{"compound": "BiRh2CrO6", "space_group": "R3", "method": "PBE+U", "lattice parameter along the a axis [angstrom]": 5.393, "c-axis length [angstrom]": 14.29}
{"compound": "trigonal InGaSe2", "space_group": "P3m1, no. 156", "method": "rev-vdW-DF2", "lattice parameter along the a axis [angstrom]": 3.918, "c-axis length [angstrom]": 32.82, "mass density [g/cc]": 5.214, "mean nearest-neighbour (NN) spacing [angstrom]": 2.575, "shortest bond length from In to its first coordination sphere [angstrom]": 2.632, "longest In bond length in the first coordination shell [angstrom]": 2.797}
{"compound": "fluorite-type NiSi2", "method": "DFT-PBE", "lattice parameter along the a axis [angstrom]": 5.445, "mass density [g/cc]": 4.727, "mean nearest-neighbour (NN) spacing [angstrom]": 2.358, "shortest bond length from Si to its first coordination sphere [angstrom]": 2.358, "longest Si bond length in the first coordination shell [angstrom]": 2.358, "expt.": "a = 5.406 Å (cubic Fm-3m, diffraction), density 4.83 g/cm³"}
{"compound": "Na2InScF6", "space_group": "Fm-3m", "method": "DFT-PBEsol", "lattice parameter along the a axis [angstrom]": 8.953, "mass density [g/cc]": 2.959, "mean nearest-neighbour (NN) spacing [angstrom]": 2.283}
{"compound": "AlTaO4", "space_group": "Cmc21", "method": "DFT-PBE", "lattice parameter along the a axis [angstrom]": 3.629, "b lattice parameter [angstrom]": 16.12, "c-axis length [angstrom]": 5.025, "mass density [g/cc]": 6.146, "mean nearest-neighbour (NN) spacing [angstrom]": 1.849, "shortest bond length from O to its first coordination sphere [angstrom]": 1.801, "expt.": "AlTaO4 (alumotantite, Pbcn): density 7.47 g/cm³"}
{"compound": "trigonal MgGe2TiTe5", "space_group": "P3m1, no. 156", "method": "rev-vdW-DF2", "lattice parameter along the a axis [angstrom]": 4.073, "c-axis length [angstrom]": 17.28, "mass density [g/cc]": 5.720, "mean nearest-neighbour (NN) spacing [angstrom]": 2.811, "shortest bond length from Ge to its first coordination sphere [angstrom]": 2.827, "longest Ge bond length in the first coordination shell [angstrom]": 3.184}
{"compound": "monoclinic ScB2N3", "space_group": "Cm, no. 8", "system": "ε_biax = +1% in the (001) plane", "method": "DFT-PBE", "lattice parameter along the a axis [angstrom]": 10.93, "b lattice parameter [angstrom]": 2.716, "c-axis length [angstrom]": 7.456, "mass density [g/cc]": 3.361, "mean nearest-neighbour (NN) spacing [angstrom]": 1.589, "shortest bond length from Sc to its first coordination sphere [angstrom]": 1.991}
{"compound": "hexagonal GeSb4Te7", "space_group": "P-3m1, no. 164", "method": "rVV10", "lattice parameter along the a axis [angstrom]": 4.377, "c-axis length [angstrom]": 23.96, "mass density [g/cc]": 6.068, "mean nearest-neighbour (NN) spacing [angstrom]": 3.073, "expt.": "a = 4.21, c = 23.65 Å (hexagonal), density 6.503 g/cm³ (trigonal, calculated from lattice parameters)"}
{"compound": "VNbO4", "space_group": "I-4m2", "system": "-0.75% uniaxial strain along [001]", "method": "DFT-PBE", "lattice parameter along the a axis [angstrom]": 3.892, "c-axis length [angstrom]": 9.771, "mass density [g/cc]": 4.663, "mean nearest-neighbour (NN) spacing [angstrom]": 1.988, "shortest bond length from O to its first coordination sphere [angstrom]": 1.984, "longest O bond length in the first coordination shell [angstrom]": 2.057}
{"compound": "monoclinic Ge4STe3", "space_group": "Pm, no. 6", "system": "ε_biax = +1.5% in the (010) plane", "method": "r2SCAN+rVV10", "lattice parameter along the a axis [angstrom]": 4.375, "b lattice parameter [angstrom]": 4.052, "c-axis length [angstrom]": 12.08, "mass density [g/cc]": 5.496, "mean nearest-neighbour (NN) spacing [angstrom]": 2.681, "shortest bond length from S to its first coordination sphere [angstrom]": 2.453}
{"compound": "Ni2PdIn3", "space_group": "Cmmm", "system": "at 12 GPa", "method": "DFT-r2SCAN", "lattice parameter along the a axis [angstrom]": 5.281, "b lattice parameter [angstrom]": 8.944, "c-axis length [angstrom]": 4.249, "mass density [g/cc]": 9.405, "mean nearest-neighbour (NN) spacing [angstrom]": 2.582, "shortest bond length from Pd to its first coordination sphere [angstrom]": 2.597}
{"compound": "15R-SiC", "method": "DFT-r2SCAN", "lattice parameter along the a axis [angstrom]": 3.078, "c-axis length [angstrom]": 37.77, "mass density [g/cc]": 3.222, "mean nearest-neighbour (NN) spacing [angstrom]": 1.885, "shortest bond length from C to its first coordination sphere [angstrom]": 1.884, "longest C bond length in the first coordination shell [angstrom]": 1.894, "expt.": "a = 3.073, c = 37.7 Å (15R, hexagonal axes), density 3.21 g/cm³ (15R)"}
{"compound": "triclinic Na6AsPS4Se4", "space_group": "P1, no. 1", "system": "ε_biax = -0.5% in the (001) plane", "method": "DFT-PBEsol", "lattice parameter along the a axis [angstrom]": 7.055, "b lattice parameter [angstrom]": 7.085, "c-axis length [angstrom]": 7.189, "mass density [g/cc]": 3.181, "mean nearest-neighbour (NN) spacing [angstrom]": 2.446, "shortest bond length from S to its first coordination sphere [angstrom]": 2.055}
{"compound": "orthorhombic MnCoPt3Ni3", "space_group": "Pmm2, no. 25", "method": "DFT-PBE", "lattice parameter along the a axis [angstrom]": 3.778, "b lattice parameter [angstrom]": 3.791, "c-axis length [angstrom]": 7.370, "mass density [g/cc]": 13.77, "mean nearest-neighbour (NN) spacing [angstrom]": 2.608}
{"compound": "MoPt2-type VNi2", "system": "ε_biax = -0.5% in the (100) plane", "method": "DFT-r2SCAN", "lattice parameter along the a axis [angstrom]": 2.517, "b lattice parameter [angstrom]": 3.516, "c-axis length [angstrom]": 7.505, "mass density [g/cc]": 8.417, "mean nearest-neighbour (NN) spacing [angstrom]": 2.487, "shortest bond length from V to its first coordination sphere [angstrom]": 2.490, "expt.": "VNi2 (Immm): a = 2.559, b = 3.549, c = 7.641 Å (diffraction, on the paper's own axes)"}
{"compound": "tetragonal Sn2P", "space_group": "I41/amd, no. 141", "system": "ε_biax = +2.25% in the (001) plane", "method": "DFT-PBEsol", "lattice parameter along the a axis [angstrom]": 5.606, "c-axis length [angstrom]": 8.933, "mass density [g/cc]": 6.350, "mean nearest-neighbour (NN) spacing [angstrom]": 2.721, "shortest bond length from Sn to its first coordination sphere [angstrom]": 2.721, "longest Sn bond length in the first coordination shell [angstrom]": 3.072}
{"compound": "rhombohedral MoSeTe", "space_group": "R3m, no. 160", "system": "ε_biax = -1.2% in the (0001) plane", "method": "PBE+D3(BJ)", "lattice parameter along the a axis [angstrom]": 3.347, "c-axis length [angstrom]": 19.74, "mass density [g/cc]": 7.867, "mean nearest-neighbour (NN) spacing [angstrom]": 2.585, "shortest bond length from Mo to its first coordination sphere [angstrom]": 2.527, "longest Mo bond length in the first coordination shell [angstrom]": 2.702}
{"compound": "monoclinic Si2GeO6", "space_group": "C2, no. 5", "method": "DFT-PBE", "lattice parameter along the a axis [angstrom]": 8.806, "b lattice parameter [angstrom]": 4.999, "c-axis length [angstrom]": 5.573, "mass density [g/cc]": 3.043, "mean nearest-neighbour (NN) spacing [angstrom]": 1.645, "interaxial angle β in the conventional cell [°]": 90.66}
{"compound": "rhombohedral Gd3YO6", "space_group": "R-3, no. 148", "method": "PBE+U", "lattice parameter along the a axis [angstrom]": 9.798, "c-axis length [angstrom]": 11.48}
{"compound": "trigonal CoNi2Si6", "space_group": "P-3m1, no. 164", "method": "DFT-PBE", "lattice parameter along the a axis [angstrom]": 3.820, "c-axis length [angstrom]": 9.333, "mass density [g/cc]": 4.854, "mean nearest-neighbour (NN) spacing [angstrom]": 2.314, "shortest bond length from Si to its first coordination sphere [angstrom]": 2.286, "longest Si bond length in the first coordination shell [angstrom]": 2.699}
{"compound": "tetragonal Ba2ZrTiO6", "space_group": "P4/mmm, no. 123", "system": "ε_biax = -1.5% in the (001) plane", "method": "DFT-PBE", "lattice parameter along the a axis [angstrom]": 5.733, "c-axis length [angstrom]": 4.191, "mass density [g/cc]": 6.144, "mean nearest-neighbour (NN) spacing [angstrom]": 2.185, "shortest bond length from Zr to its first coordination sphere [angstrom]": 2.087, "longest Zr bond length in the first coordination shell [angstrom]": 2.096}
{"compound": "CuIn", "space_group": "R-3m", "method": "DFT-PBEsol", "lattice parameter along the a axis [angstrom]": 3.102, "c-axis length [angstrom]": 12.46, "mass density [g/cc]": 8.555, "mean nearest-neighbour (NN) spacing [angstrom]": 2.743}
{"compound": "Er3NiGe2", "space_group": "Pnma", "method": "DFT-PBE", "lattice parameter along the a axis [angstrom]": 11.27, "b lattice parameter [angstrom]": 4.133, "c-axis length [angstrom]": 11.19}
{"compound": "LuCuSn", "space_group": "P63mc", "method": "DFT-r2SCAN", "lattice parameter along the a axis [angstrom]": 4.464, "c-axis length [angstrom]": 7.125, "mass density [g/cc]": 9.649, "mean nearest-neighbour (NN) spacing [angstrom]": 2.731, "shortest bond length from Sn to its first coordination sphere [angstrom]": 2.675, "longest Sn bond length in the first coordination shell [angstrom]": 3.210, "expt.": "a = 4.464, c = 7.09 Å (powder and single-crystal XRD)"}
{"compound": "monoclinic MgCd2", "space_group": "C2/m, no. 12", "system": "ε_biax = +1% in the (001) plane", "method": "DFT-PBEsol", "lattice parameter along the a axis [angstrom]": 11.49, "b lattice parameter [angstrom]": 3.149, "c-axis length [angstrom]": 7.209, "mass density [g/cc]": 6.633, "mean nearest-neighbour (NN) spacing [angstrom]": 3.028, "shortest bond length from Cd to its first coordination sphere [angstrom]": 3.017}
{"compound": "Cu2SnS3", "space_group": "Cc", "system": "+1.6% biaxial strain in the (100) plane", "method": "DFT-PBEsol", "lattice parameter along the a axis [angstrom]": 6.540, "b lattice parameter [angstrom]": 11.60, "c-axis length [angstrom]": 6.726, "mass density [g/cc]": 4.744, "mean nearest-neighbour (NN) spacing [angstrom]": 2.310, "shortest bond length from Sn to its first coordination sphere [angstrom]": 2.421, "expt.": "Cu2SnS3 (Cc): a = 6.653, b = 11.537, c = 6.665 Å (single crystal, single-crystal X-ray diffraction, on the paper's own axes); unstrained Cu2SnS3 (monoclinic, Cc): density 4.708 g/cm³ (X-ray density)"}
{"compound": "monoclinic Hf5ZrCN5", "space_group": "Cm, no. 8", "system": "under uniaxial strain of -1.6% in the [001] direction", "method": "DFT-r2SCAN", "lattice parameter along the a axis [angstrom]": 16.81, "b lattice parameter [angstrom]": 3.232, "c-axis length [angstrom]": 5.495, "mass density [g/cc]": 12.56, "mean nearest-neighbour (NN) spacing [angstrom]": 2.243, "shortest bond length from Hf to its first coordination sphere [angstrom]": 2.220}
{"compound": "trigonal Al2NP", "space_group": "P3m1, no. 156", "system": "3 GPa", "method": "DFT (LDA)", "lattice parameter along the a axis [angstrom]": 3.417, "c-axis length [angstrom]": 17.03, "mass density [g/cc]": 2.863, "mean nearest-neighbour (NN) spacing [angstrom]": 2.015, "shortest bond length from N to its first coordination sphere [angstrom]": 1.858, "longest N bond length in the first coordination shell [angstrom]": 2.026}
{"compound": "tetragonal Sc2Ni2Sn", "space_group": "P4/mbm, no. 127", "system": "under uniaxial strain of +0.75% in the [001] direction", "method": "DFT-PBE", "lattice parameter along the a axis [angstrom]": 7.097, "c-axis length [angstrom]": 3.429, "mass density [g/cc]": 6.270, "mean nearest-neighbour (NN) spacing [angstrom]": 2.628, "shortest bond length from Sc to its first coordination sphere [angstrom]": 2.688, "longest Sc bond length in the first coordination shell [angstrom]": 2.719, "expt.": "unstrained Sc2Ni2Sn (P4/mbm): a = 7.093, c = 3.38 Å (diffraction)"}
{"compound": "rhombohedral Ge5SiN8", "space_group": "R-3m, no. 166", "system": "ε_biax = -2.4% in the (0001) plane", "method": "DFT-PBEsol", "lattice parameter along the a axis [angstrom]": 5.628, "c-axis length [angstrom]": 14.21, "mass density [g/cc]": 6.432, "mean nearest-neighbour (NN) spacing [angstrom]": 1.880, "shortest bond length from Ge to its first coordination sphere [angstrom]": 1.859, "longest Ge bond length in the first coordination shell [angstrom]": 1.972}
{"compound": "Hf4TiCN4", "space_group": "R3m", "method": "DFT-PBE", "lattice parameter along the a axis [angstrom]": 3.192, "c-axis length [angstrom]": 38.92, "mass density [g/cc]": 12.04, "mean nearest-neighbour (NN) spacing [angstrom]": 2.235, "shortest bond length from C to its first coordination sphere [angstrom]": 2.188, "longest C bond length in the first coordination shell [angstrom]": 2.249}
{"compound": "rhombohedral K2SrCo2F8", "space_group": "R-3m, no. 166", "method": "PBE+U", "lattice parameter along the a axis [angstrom]": 6.152, "c-axis length [angstrom]": 20.85}